First-principles data

We ran HSE06@PBE on Ge6SSe2Te3 in C2 (-1% biaxial strain in the (001) plane) (remark: doubtful: the step to a band edge, which was taken from another method's bands, may not hold here) and found that its calculated E<sub>g</sub> is 0.5 eV.

When trigonal HfSn<sub>3</sub>S<sub>7</sub>Se in P3m1 (pressure: 3 GPa) is calculated with DFT-LDA, the calculated E<sub>g</sub> is 0.4 eV.

When monoclinic indium scandium aluminum nitride In<sub>2</sub>ScAlN<sub>4</sub> in Cm (uniaxially strained by -1% along [100]) is calculated with r²SCAN+rVV10, the calculated E<sub>g</sub> is 1.7 eV.

When SnGeCS in R3m is calculated with DFT (PBEsol), the calculated E<sub>g</sub> is 0.0 eV.

When B4N3P in R-3m is calculated with GFN1-xTB (tight binding), the calculated E<sub>g</sub> is 2.4 eV.

When GaAl3O6 in R-3 (+1% biaxial strain in the (0001) plane) is calculated with WC, the calculated E<sub>g</sub> is 4.4 eV. When GaAl3O6 (alloy, R-3c) is measured, the band gap is 7.88 eV (film, XPS energy-loss onset).

We ran DFT (PBE) on tetragonal tin dioxide in P4<sub>2</sub>/mnm (cell parameters taken from IrO<sub>2</sub>) and found that its calculated E<sub>g</sub> is 2.8 eV. Experiment gives unstrained SnO2 (tetragonal, P42/mnm) a band gap of 3.6 eV.

When trigonal aluminum indium nitride Al<sub>5</sub>InN<sub>6</sub> in P-3m1 is calculated with DFT (PBEsol), the calculated E<sub>g</sub> is 3.1 eV.

We ran DFT (PBE) on tetragonal AgCuIn<sub>2</sub>Se<sub>2</sub>S<sub>2</sub> in P-4 ((100) biaxial strain, ε = -0.8%) and found that its calculated E<sub>g</sub> is 0.0 eV.

When trigonal CaIn<sub>2</sub>Si<sub>2</sub>O<sub>8</sub> in P-3c1 is calculated with DFT (PBE), the calculated E<sub>g</sub> is 2.7 eV.

When rock-salt LiCl in Fm-3m (-2% biaxial strain in the (001) plane) is calculated with r2SCAN meta-GGA, the calculated E<sub>g</sub> is 7.5 eV. When unstrained LiCl (NaCl structure, Fm-3m) is measured, the band gap is 9.3 eV.

We ran PBE0@PBE on monoclinic tin platinum sulfide SnPtS<sub>4</sub> in C2/m ((100) biaxial strain, ε = -1%) and found that its calculated E<sub>g</sub> is 2.0 eV.

We ran r2SCAN meta-GGA on trigonal TiSiC<sub>2</sub> in P3m1 and found that its calculated E<sub>g</sub> is 0.9 eV.

When TaWAs2Cl2 in P-6m2 (at 8 GPa) is calculated with DFT-LDA, the calculated E<sub>g</sub> is 0.0 eV.

We ran HSE06@PBE on monoclinic indium gallium aluminum phosphide InGa<sub>4</sub>AlP<sub>6</sub> in Cm ((100) biaxial strain, ε = +1.5%) and found that its calculated E<sub>g</sub> is 2.0 eV.

When cubic SrF2 in Fm-3m (+2% biaxial strain in the (110) plane, other dimensions held) is calculated with GW (G0W0 from PBE), the calculated E<sub>g</sub> is 10.0 eV.

We ran SCAN on rhombohedral Mg<sub>2</sub>SnSiO<sub>6</sub> in R3 ((10-10) biaxial strain, ε = +2.25%) and found that its calculated E<sub>g</sub> is 3.7 eV.

We ran r2SCAN meta-GGA on Ag5CuSn2 in Pmm2 (-1% biaxial strain in the (010) plane) and found that its calculated E<sub>g</sub> is 0.0 eV.

When trigonal Ga<sub>3</sub>PBiSb in P3m1 is calculated with HSEsol, the calculated E<sub>g</sub> is 0.0 eV.

When rhombohedral Ba<sub>2</sub>PCl in R-3m is calculated with AM05, the calculated E<sub>g</sub> is 1.5 eV.

We ran HSE06@PBE on monoclinic BaSrSb<sub>4</sub>O<sub>12</sub> in P2/m (uniaxially strained by +1.5% along [100]) and found that its calculated E<sub>g</sub> is 4.6 eV.

When tetragonal aluminum gallium phosphide AlGa<sub>2</sub>P<sub>3</sub> in I-4m2 (+3% (001) biaxial strain, out-of-plane dimension fixed) is calculated with DFT (PBEsol), the calculated E<sub>g</sub> is 1.4 eV.

We ran DFT (PBEsol) on orthorhombic ScInAlGaN<sub>4</sub> in Imma ((010) biaxial strain, ε = +0.8%) and found that its calculated E<sub>g</sub> is 1.8 eV.

We ran PBE+D3(BJ) on tetragonal palladium yttrium aluminum iodide Pd<sub>3</sub>Y<sub>2</sub>AlI<sub>2</sub> in I-4m2 and found that its calculated E<sub>g</sub> is 0.0 eV.

When trigonal magnesium arsenide in P-3m1 (cell parameters taken from Mg<sub>3</sub>P<sub>2</sub>) is calculated with DFT (PBEsol), the calculated E<sub>g</sub> is 0.8 eV. When unstrained Mg3As2 (cubic, Ia-3) is measured, the band gap is 2.6 eV.

We ran HSEsol on Ba2 O6 Ru1 Sn1 in P4/mmm (biaxially strained by +1% in the (001) plane) and found that its calculated E<sub>g</sub> is 0.0 eV.

When orthorhombic HfGeSi<sub>2</sub>O<sub>8</sub> in Pmmm is calculated with DFT (PBE), the calculated E<sub>g</sub> is 1.9 eV.

When trigonal gallium aluminum antimonide GaAlSb<sub>2</sub> in P3m1 is calculated with PBEsol+D3, the calculated E<sub>g</sub> is 0.3 eV.

When Hf3Zr2C4N in Cm (-2% biaxial strain in the (100) plane) is calculated with DFT (PBE), the calculated E<sub>g</sub> is 0.0 eV.

We ran GFN1-xTB (tight binding) on orthorhombic niobium molybdenum rhenium sulfide Nb<sub>2</sub>MoReS<sub>8</sub> in Pmm2 (uniaxially strained by +1.6% along [100]) and found that its calculated E<sub>g</sub> is 0.0 eV.

We ran r2SCAN meta-GGA on cubic K<sub>2</sub>AuSbCl<sub>6</sub> in Fm-3m and found that its calculated E<sub>g</sub> is 0.3 eV.

When hexagonal tungsten disilicide in P6<sub>2</sub>22 ((0001) biaxial strain, ε = -2.4%) is calculated with DFT (PBE), the calculated E<sub>g</sub> is 0.2 eV. In the lab, WSi2 (hexagonal, P6222) shows a band gap of 0.4 eV (film, thermal gap from intrinsic region above 800 K, metastable phase, sheet resistivity vs temperature).